Simulation summary

compound	space group	system	theory	remark	result	experimental value
CrSb2	Pnnm	-	r²SCAN+D4	-	volume 23.0 Å³ per atom	volume = 22.59 Å³/atom (diffraction)
LaB6	Pm-3m	-	BEEF-vdW	-	isotropic shear modulus 131 GPa; isotropic Young's modulus 314 GPa; isotropic Poisson's ratio 0.199; elastic constant C11 469 GPa; elastic constant C12 25.9 GPa; elastic constant C13 25.9 GPa	Young's modulus = 478 GPa (CaB6 type), Poisson's ratio = 0.2, C11 = 474 GPa (single crystal, 200 K, ultrasonic), C12 = 18 GPa (single crystal, 200 K, ultrasonic)
cubic Cr₂Se₄Zn	Fd3̄m, cubic	-	vdW-DF-cx	-	lattice constant a 10.467 Å	a = 10.443 Å (cubic)
tetragonal Cu₂O₂Sr	I4₁/amd, tetragonal	-	BLYP	-	lattice constant a 5.695 Å; lattice constant c 9.830 Å	a = 5.48 Å (single crystal, X-ray diffraction)
tetragonal AgTe₂Tl	I4̄m2, tetragonal	-	DFT-LDA	-	volume 26.8 Å³ per atom	volume = 29.23 Å³/atom (diffraction)
C15 Zn₂Zr	-	-	vdW-DF2	-	lattice constant a 7.580 Å	a = 7.381 Å (MgCu2 type)
kyawthuite (bismuth antimonate)	-	-	vdW-DF3-opt2	-	lattice constant a 12.058 Å; lattice constant b 4.965 Å; lattice constant c 5.506 Å; cell angle β 106.24 degrees	b = 4.889 Å (powder XRD, on the paper's own axes)
beta-potassium hexafluoroaluminate	-	-	MACE-MPA-0 (a learned potential that was trained on PBE), at its own relaxed structure and not DFT's	-	formation energy -3.16 eV per atom	K3AlF6 (I41/a): formation enthalpy = -3358.1 kJ/mol
lacunar spinel GaSe₈V₄	F4̄3m, cubic	-	optB88-vdW	-	lattice constant a 10.231 Å	a = 10.141 Å (cubic lacunar spinel, powder, 300 K, x-ray diffraction)
omeiite (OsAs2)	Pnnm	-	r2SCAN meta-GGA	-	volume 17.1 Å³ per atom	volume = 16.66 Å³/atom (298 K, diffraction)
CrAs	Pnma	-	PBE+D3	-	lattice constant a 5.468 Å; lattice constant b 3.560 Å; lattice constant c 6.028 Å	a = 5.741, b = 3.486, c = 6.222 Å (diffraction, on the paper's own axes)
orthoferrite TbFeO₃	-	-	HSE06+D3	of the electrons alone, at long wavelengths	refractive index 2.24; birefringence 0.0470	-
cubic TlCl (thallium chloride)	Pm3̄m, cubic	-	r²SCANh	of the electrons alone, at long wavelengths	refractive index 2.18; birefringence 0.000	refractive index = 2.136 (n_infinity, electronic long-wavelength limit)
C-type yttrium oxide	-	on the r2SCAN structure	PBEsol with its own U and V	-	computed band gap 4.08 eV	optical gap = 5.71 eV (cubic bixbyite, powder, diffuse reflectance)
α-magnesium antimonide	-	on the r2SCAN+rVV10 structure	DD-RSH-CAM	-	computed least direct gap 1.83 eV	-
spinel germanium nitride	-	on the r2SCAN structure	G0W0 from HSE06	-	computed band gap 3.91 eV	-
niningerite (magnesium sulfide)	-	-	vdW-DF2	-	isotropic shear modulus 48.0 GPa; isotropic Young's modulus 117 GPa; isotropic Poisson's ratio 0.216; elastic constant C11 119 GPa; elastic constant C12 43.1 GPa; elastic constant C13 43.1 GPa	-
FeSi-type osmium monosilicide	-	-	HSEsol	-	computed band gap 1.12 eV	band gap = 0.34 eV (direct)
cubic GaMnNi₂	Fm3̄m, cubic	-	MS2	-	lattice constant a 5.756 Å	a = 5.823 Å (cubic austenite)
Cs3Nb2AsSe11	Cc	-	r2SCAN meta-GGA	-	formation energy -0.91 eV per atom	-
NaCl-type ytterbium monosulfide	-	-	r²SCAN0	of the electrons alone, at long wavelengths	refractive index 2.41; birefringence 0.000	-
uvarovite (Ca₃Cr₂O₁₂Si₃)	-	-	rev-vdW-DF2	-	formation energy -2.93 eV per atom	formation enthalpy = -6034.6 kJ/mol (uvarovite, 298 K)
coloradoite (mercury telluride)	-	-	B3LYP	-	lattice constant a 6.709 Å	a = 6.45 Å (cF8)
cubic NaClO₃ (sodium chlorate)	P2₁3, cubic	-	revTPSS	-	lattice constant a 6.672 Å	a = 6.58 Å (G0_1 (NaClO3 type), diffraction)